C5H5N5O2 (P-1): calculated and measured properties

Volume: experiment: 10.46 Å³/atom (295 K, diffraction) | calculated: r²SCAN+rVV10 9.69 Å³/atom